Computed values

DFT-r2SCAN gives a copper substitutional on molybdenum in Al2Mo3C in P4132, #213 (substituted fraction x = 1/12) a length of lattice vector a of 6.838 Å, a mean distance between the dopant and its 2 nearest neighbours of 2.125 Å and a lattice volume change on a per-atom basis of -0.689 %.
DFT-r2SCAN gives a lead substitutional on aluminum (12-fold site) in Al3Co3Ti2 in P4mm, #99 (substituted fraction x = 1/12) a length of lattice vector a of 3.798 Å, a c-axis length of 7.464 Å, a mean distance between the dopant and its 12 nearest neighbours of 2.846 Å and a lattice volume change on a per-atom basis of 2.489 %.
r²SCAN+D3(BJ) gives Ga2In2SSe3 in P3m1, #156 a length of lattice vector a of 3.846 Å and a c-axis length of 16.46 Å.
DFT-PBEsol predicts that a phosphorus substitutional on oxygen in fluorite PuO2 (6.25% P-doped) has a length of lattice vector a of 5.382 Å, a mean distance between the dopant and its 4 nearest neighbours of 2.444 Å and a lattice volume change on a per-atom basis of 3.831 %.
DFT-r2SCAN gives Pb substituting for Sc in thortveitite (Sc2Si2O7) in C2/m (16.7% Pb) a length of lattice vector a of 6.617 Å, a unit-cell edge length b of 8.596 Å, a c-axis length of 4.694 Å, a mean distance between the dopant and its 6 nearest neighbours of 2.376 Å and a lattice volume change on a per-atom basis of 2.465 %.
DFT-PBEsol predicts that Al3CuFe2 in P4/mmm, #123 has a length of lattice vector a of 2.907 Å, a c-axis length of 8.514 Å, a mass density of 5.912 g cm⁻³, a mean NN distance of 2.462 Å and a mean nearest-neighbour (NN) distance of aluminum for a coordination number of 14 of 2.664 Å.
DFT-r2SCAN gives Ga4Au3PdBa2 in P-4m2, #115 a length of lattice vector a of 4.611 Å and a c-axis length of 10.55 Å.
DFT-r2SCAN predicts that a silicon substitutional on phosphorus in In3AgP2Se2 in P-4m2, #115 (substituted fraction x = 1/8) has a length of lattice vector a of 4.194 Å, a c-axis length of 12.27 Å, a mean distance between the dopant and its 4 nearest neighbours of 2.555 Å and a lattice volume change on a per-atom basis of 0.282 %.
DFT-PBEsol predicts that Cu substituting for Ru in RuIr3Co3 in P63/m (1 in 4) has a length of lattice vector a of 6.904 Å, a c-axis length of 4.195 Å, a mean distance between the dopant and its 12 nearest neighbours of 2.585 Å and a lattice volume change on a per-atom basis of -0.376 %.
DFT-r2SCAN predicts that Zn2Ga2Al3 in C2/m has a length of lattice vector a of 12.37 Å, a unit-cell edge length b of 2.888 Å, a c-axis length of 6.668 Å, a mass density of 5.234 g cm⁻³, a mean NN distance of 2.742 Å and an interaxial angle β in the conventional cell of 110.7 degrees.
DFT-PBEsol predicts that a ruthenium substitutional on cobalt (site 1 of 3) in Al3NiCo3 in R3m, #160 (8.33% Ru-doped) has a length of lattice vector a of 2.651 Å, a c-axis length of 41.97 Å, a mean distance between the dopant and its 12 nearest neighbours of 2.574 Å and a lattice volume change on a per-atom basis of 1.414 %.
DFT-r2SCAN predicts that Sr5Ge3 in I4/mcm, #140 has a length of lattice vector a of 8.157 Å and a c-axis length of 15.81 Å. As measured, it has a = 8.134, c = 15.771 Å (298 K, diffraction).
DFT-r2SCAN gives a chlorine substitutional on bromine (site 2 of 2) in CaH2PbO2Br2 in Cm, #8 (substituted fraction x = 1/8) a length of lattice vector a of 11.46 Å, a unit-cell edge length b of 3.916 Å, a c-axis length of 7.371 Å, a mean distance between the dopant and its 2 nearest neighbours of 2.744 Å and a lattice volume change on a per-atom basis of -0.769 %.
DFT-r2SCAN predicts that a zirconium substitutional on scandium (4-fold site) in Sc5Si2Sb in Fmmm, #69 (substituted fraction x = 1/20) has a length of lattice vector a of 10.20 Å, a unit-cell edge length b of 10.21 Å, a c-axis length of 12.75 Å, a mean distance between the dopant and its 4 nearest neighbours of 2.801 Å and a lattice volume change on a per-atom basis of -0.123 %.
DFT-HSE06 gives a niobium substitutional on tantalum in Ta2BaAs2O11 in R-3m, #166 (12.5% Nb-doped) a length of lattice vector a of 5.451 Å, a c-axis length of 29.16 Å, a mean distance between the dopant and its 6 nearest neighbours of 1.968 Å and a lattice volume change on a per-atom basis of -0.038 %.
DFT-r2SCAN predicts that an iodine substitutional on tellurium (site 1 of 6) in Zn2CdTe3 in P3m1, #156 (substituted fraction x = 1/18) has a length of lattice vector a of 4.453 Å, a c-axis length of 21.85 Å, a mean distance between the dopant and its 4 nearest neighbours of 2.931 Å and a lattice volume change on a per-atom basis of 1.823 %.
DFT-PBEsol gives a gallium substitutional on tin (next to 2 Au, 3 Cu and 6 U) in Sn2AuCuU2 in P-6m2, #187 (16.7% Ga-doped) a length of lattice vector a of 4.863 Å, a c-axis length of 5.805 Å, a mean distance between the dopant and its 11 nearest neighbours of 2.923 Å and a lattice volume change on a per-atom basis of -1.679 %.
DFT-r2SCAN gives Zn2IrMgO6 in R3, #146 a length of lattice vector a of 5.160 Å and a c-axis length of 13.56 Å.
DFT-r2SCAN gives a gallium substitutional on nickel in a sheet of NiSn2F6 (substituted fraction x = 1/4) a length of lattice vector a of 5.925 Å, a geometric thickness (center to center of the outermost atoms) of 1.923 Å, a mean distance between the dopant and its 6 nearest neighbours of 1.913 Å and a ΔA_atom/A_atom of 2.190 %.
DFT-r2SCAN gives Hf4NbC2N3 in Cm a length of lattice vector a of 10.18 Å, a unit-cell edge length b of 4.542 Å and a c-axis length of 7.185 Å.
DFT-PBEsol predicts that Tl3AgTe2 in P21/c, #14 has a length of lattice vector a of 10.98 Å, a unit-cell edge length b of 7.428 Å, a c-axis length of 9.693 Å, a mass density of 9.117 g cm⁻³, a mean NN distance of 3.019 Å and an interaxial angle β in the conventional cell of 115.9 degrees.
DFT-r2SCAN predicts that a copper substitutional on nickel (site 1 of 2) in δ-Ni2Si (substituted fraction x = 1/16) has a length of lattice vector a of 4.923 Å, a unit-cell edge length b of 3.727 Å, a c-axis length of 7.016 Å, a mean distance between the dopant and its 13 nearest neighbours of 2.539 Å and a lattice volume change on a per-atom basis of 0.536 %.
DFT-r2SCAN predicts that ordered In0.75Ga0.25Te in R-3m, #166 has a length of lattice vector a of 4.354 Å, a c-axis length of 42.54 Å, a mass density of 6.594 g cm⁻³, a mean NN distance of 3.057 Å and a shortest nearest-neighbor distance of 3.041 Å.
DFT-r2SCAN gives CaP in P-62m, #189 a length of lattice vector a of 7.648 Å, a c-axis length of 5.726 Å, a mass density of 2.440 g cm⁻³, a mean NN distance of 2.598 Å and a mean P NN distance of 2.274 Å.
DFT-r2SCAN gives an aluminum substitutional on zinc in ZnInYS3 in Cmcm, #63 (substituted fraction x = 1/6) a length of lattice vector a of 3.928 Å, a unit-cell edge length b of 14.69 Å, a c-axis length of 10.60 Å, a mean distance between the dopant and its 4 nearest neighbours of 2.275 Å and a lattice volume change on a per-atom basis of 3.945 %.
DFT-r2SCAN gives MgSr4Ba5 in P4/mmm, #123 a length of lattice vector a of 4.454 Å, a c-axis length of 29.26 Å, a mass density of 3.036 g cm⁻³, a mean NN distance of 4.237 Å and a shortest nearest-neighbor distance of 3.766 Å.
r²SCAN+D3(BJ) gives Sb2SeTe2 in P-1 a length of lattice vector a of 4.198 Å, a unit-cell edge length b of 11.10 Å and a c-axis length of 11.29 Å.
DFT-r2SCAN gives chalcopyrite ZnGeP2 in I-42d, #122 a length of lattice vector a of 5.447 Å and a c-axis length of 10.73 Å. In experiments on it, a = 5.46 Å (chalcopyrite, X-ray diffraction).
DFT-PBEsol gives AlV2C MAX phase a length of lattice vector a of 2.879 Å and a c-axis length of 13.03 Å. Measurements on it find a = 2.91, c = 13.14 Å (powder, XRD).
DFT-r2SCAN predicts that HfCoAl2 in Cmcm has a length of lattice vector a of 3.965 Å, a unit-cell edge length b of 9.322 Å, a c-axis length of 6.602 Å, a mass density of 7.931 g cm⁻³, a mean NN distance of 2.450 Å and a shortest nearest-neighbor distance of 2.405 Å.
DFT-r2SCAN gives Cu substituting for Be in BeSiP2 in I-42d (1 in 16) a length of lattice vector a of 5.121 Å, a c-axis length of 10.22 Å, a mean distance between the dopant and its 4 nearest neighbours of 2.243 Å and a lattice volume change on a per-atom basis of 0.335 %.
DFT-r2SCAN predicts that Te substituting for Sn in rock-salt SnSe in Fm-3m (1 in 16) has a length of lattice vector a of 6.020 Å, a mean distance between the dopant and its 6 nearest neighbours of 3.136 Å and a lattice volume change on a per-atom basis of -0.095 %.